Simulation summary

Q: What does optB88-vdW give for trigonal Hf₂TaPtS₈ (P3m1)?
A: The V/N is 21.0 Å³/atom.

Q: What does CHGNet 0.3.0 (machine-learned potential) give for tetragonal Ni₃Au₂Zn₃ (P-4m2)?
A: The V/N is 13.9 Å³/atom.

Q: What does OFR2 give for HfTi5C4 (P3m1)?
A: The ΔEf is -0.83 eV per atom.

Task: estimate the PBEsol+DMFT result for TiMo2SSe5 (P3m1).
Answer: maximum long-time d-shell magnetic moment in the paramagnetic phase 0.148 μ_B, largest instantaneous d-shell magnetic moment 1.824 μ_B and quasiparticle mass renormalisation 1.127

Q: What does HSE06+D3(BJ) give for hexagonal OsO₂F₄ (P6₁) ((0001) plane strained biaxially by +1.5%, remaining dimensions unchanged) (remark: without LO-TO splitting)?
A: The highest optical phonon frequency at Γ is 1072 1/cm.

Task: estimate the MACE-MPA-0 (machine-learned potential) result for Cr4BC (I422).
Answer: V/N 8.9 Å³/atom

Q: What does DFT-r2SCAN give for orthorhombic In₃BN₂As₂ (Pmm2)?
A: The ΔEf is 0.21 eV per atom.

Q: What does r2SCAN+D3(BJ) give for alpha-krypton difluoride (I4/mmm) (under 2 GPa)?
A: The min. optical phonon freq. at Γ (imag. as negative) is 168.0 1/cm.

Task: estimate the MACE-MPA-0 (machine-learned potential) result for rhombohedral Ca₂IrBiO₆ (R-3).
Answer: G_VRH 41.15 GPa, Young's modulus (Voigt–Reuss–Hill average) 109.5 GPa, Poisson's ratio (Voigt–Reuss–Hill average) 0.330, longitudinal acoustic velocity (polycrystalline average) 4.851 km/s, S-wave velocity of the polycrystalline material 2.441 km/s and Debye temperature from elastic wave velocities 339.1 K

Task: estimate the DFT-r2SCAN result for tetragonal Mn₂Zn₂N (P4/mmm) (in the unit cell of Mn₂Cu₂N).
Answer: theoretical electronic band gap 0.00 eV

Task: estimate the DFT (LDA) result for hexagonal Cd₄Pd₂GaAl (P-6m2) (under biaxial strain of +2.4% in the (0001) plane).
Answer: average DOS within approximately ±0.2 eV of the Fermi level 0.251 states/eV per atom

Q: What does DFT-HSE06 give for monoclinic In₅Sb₃As₂ (C2)?
A: The theoretical electronic band gap is 0.26 eV.
In experiments on InAs0.4Sb0.6 (alloy, F-43m), the optical gap is 0.1 eV (298 K, approximate composition of gap minimum; may be raised by Moss-Burstein shift, optical absorption).

Q: What does DFT-r2SCAN give for tetragonal iron oxyfluoride (FeOF) (P4₁2₁2) (remark: not the ground state)?
A: The theoretical electronic band gap is 0.67 eV.

Task: estimate the DFT (LDA) result for Sc3BN4 (P-6m2) (remark: doubtful: it includes the strain energy of another functional's geometry).
Answer: ΔEf -1.26 eV per atom

Q: What does DFT (LDA) give for trigonal manganese disulfide (MnS₂) (P-3m1)?
A: The V/N is 14.9 Å³/atom.
Experimentally, MnS2 (Pa-3) has a volume of 18.76 Å³/atom (diffraction).

Q: What does DFT-PBEsol give for trigonal Nb₅WC₃N₃ (P3m1) (under biaxial strain of -2.25% in the (10-10) plane)?
A: The theoretical electronic band gap is 0.00 eV.